crystal, symmetry, system, theory, remark, result, measured
inverse Heusler Mn₂CoAl, -, -, DFT (PBE), doubtful, largest spin moment on one atom 2.397 μB, -
AgCrSe2, R3m, spins alternating (10-11) planes, DFT (PBEsol), -, largest spin moment on one atom 2.787 μB; energy relative to the ferromagnetic start 26.78 meV per Cr atom, "AgCrSe2 (R3m): ordered moment = 2.53 μB (for Cr, at 1.5 K, by neutron diffraction, on a powder)"
GdCu6Al6, Immm, -, PBE+U, -, largest spin moment on one atom 6.940 μB, -
Nd₂FeScO₆, P4/mmm, in the La₂FeScO₆ lattice, HSE06 hybrid DFT, doubtful, largest spin moment on one atom 2.982 μB, -
MnCO₃, R3̄c, in the ZnCO₃ lattice, DFT (PBE), -, largest spin moment on one atom 4.519 μB, "unstrained MnCO3 (calcite, R-3c): ordered moment = 5 μB (for Mn)"
Rb2KCo2O4, Fdd2, -, r2SCAN meta-GGA, -, largest spin moment on one atom 2.790 μB, -
BaCoSO, Cmcm, (100) in-plane biaxial strain of -2%, PBEsol+U, -, largest spin moment on one atom 2.615 μB, "unstrained BaCoSO (orthorhombic, BaZnSO type, Cmcm): ordered moment = 3.017 μB (single crystal, for Co, 100 K, neutron Laue diffraction refinement)"
RbYCr₂O₆, P4/mmm, opposite spins on successive (100) layers, HSE06 hybrid DFT, -, largest spin moment on one atom 1.790 μB, -
MnGaS₂I, P2/m, in the MnGaSe₂I lattice, PBE+U, -, largest spin moment on one atom 4.535 μB, -
Tl₂MnAlO₄, Imma, -, r2SCAN meta-GGA, -, largest spin moment on one atom 4.460 μB, -
BaMoP2O8, C2/m, "+2% biaxial strain in the (001) plane, other dimensions held", DFT (PBEsol), -, "largest spin moment on one atom 1.664 μB; energy relative to the unstrained cell 5.519 meV/atom; mean in-plane stress, positive in tension 3.469 GPa", "unstrained BaMoP2O8 (monoclinic yavapaiite-type, C2/m): ordered moment = 1.42 μB (for Mo, 1.5 K, neutron powder diffraction)"
Hf₂TiVO₈, Cm, (100) in-plane biaxial strain of -1%, r2SCAN meta-GGA, -, "largest spin moment on one atom 0.745 μB; energy relative to the unstrained cell 2.237 meV/atom; mean in-plane stress, positive in tension -2.751 GPa", -
TiVS₃Se, P3m1, -, HSE06 hybrid DFT, -, largest spin moment on one atom 1.172 μB, -
CrOCl, -, "sheet, biaxial in-plane strain ε = +2.4%", revPBE, -, largest spin moment on one atom 3.087 μB, -
Nb2ZrMoO8, Pmm2, +1.5% uniaxial strain along [010], r2SCAN+rVV10, -, largest spin moment on one atom 0.000 μB, -
Ca₂CdCrO₅, Cc, -, r2SCAN meta-GGA, -, largest spin moment on one atom 1.990 μB, -
VCuBr2F, P2/m, -, HSE03, -, largest spin moment on one atom 2.676 μB, -
CeAgCuGe₂, I4̄m2, -, DFT (PBE), -, largest spin moment on one atom 0.656 μB, -
Co₄SiO₇, P6₃, -, r2SCAN meta-GGA, -, largest spin moment on one atom 2.780 μB, -
Na₂MnNiF₆, R3̄, -, r2SCAN meta-GGA, -, largest spin moment on one atom 4.580 μB, -
CeCu₂Ge₂, I4/mmm, -, DFT (PBEsol), -, largest spin moment on one atom 0.398 μB, "ordered moment = 1.04 μB (tetragonal, single crystal, for Ce, 1.5 K, neutron diffraction)"
NaCl-type GdBi, -, (111) in-plane biaxial strain of -1.6%, DFT (PBEsol), -, "largest spin moment on one atom 6.780 μB; energy relative to the unstrained cell 4.367 meV/atom; mean in-plane stress, positive in tension -1.311 GPa", -
Ba₂NiReO₆, Fm3̄m, -, r2SCAN meta-GGA, -, largest spin moment on one atom 1.720 μB, "Ba2NiReO6 (six-layer hexagonal, P3m1): ordered moment = 1.6 μB (for Ni, along c, neutron powder diffraction)"
CuZrWO₆, P4₂nm, -, PBE+U, -, largest spin moment on one atom 0.777 μB, -